DFT results

rock-salt AlAs (Fm-3m)
functional: LDA
bulk modulus: 93 GPa
observed: AlAs (zincblende, F-43m): bulk modulus 77 GPa

ordered Hf2Zr0.5Ti0.5SiO8 (P-4m2)
functional: PET-OMat-S (machine-learned potential)
bulk modulus: 196 GPa

ordered Sc0.25Al0.25Ga0.5N (Pm)
functional: PBE
bulk modulus: 164 GPa

Ga2AlPAs2 (I-4m2)
functional: PBEsol
bulk modulus: 75 GPa

scandium orthoaluminate (ScAlO3) (C2/m)
functional: PBEsol
bulk modulus: 163 GPa
observed: ScAlO3 (Pnma): bulk modulus 218 GPa (isothermal equation of state from diffraction to 5.2 GPa)

Cd5HgTe6 (P3m1)
functional: PET-OMat-S (machine-learned potential)
bulk modulus: 32 GPa

Hf2VRu3Si3 (Amm2)
functional: SevenNet-0 (machine-learned potential)
bulk modulus: 199 GPa

HfNbC2 (P4/mmm)
functional: PBEsol
bulk modulus: 288 GPa

CuIn4AuSn4 (C2)
functional: PET-OMat-S (machine-learned potential)
bulk modulus: 48 GPa

TiNbMo2 (Fm-3m)
functional: MACE-MPA-0 (machine-learned potential)
bulk modulus: 182 GPa

TaW (Cmmm)
functional: PBE
bulk modulus: 247 GPa

Tl2Ga2P2SbAs (Pmm2)
functional: SevenNet-0 (machine-learned potential)
remark: doubtful: it relaxed to a cell whose proportions differ from the given one's by over 8%
bulk modulus: 47 GPa

LiGaSe2 (Ima2)
functional: PBEsol
bulk modulus: 39 GPa

hexagonal indium(III) nitride
functional: GFN1-xTB (tight binding)
bulk modulus: 77 GPa
observed: bulk modulus 125.5 GPa (powder, x-ray diffraction in a diamond-anvil cell)

Y2GeSiO7 (C2/m), C2/m order with 100% unlike pairs
functional: SevenNet-l3i5+D3(BJ) (machine-learned potential)
bulk modulus: 129 GPa

ordered Cd0.25Hg0.25Zn0.5Te (Cm)
functional: PET-MAD-S 1.6 (machine-learned potential)
bulk modulus: 42 GPa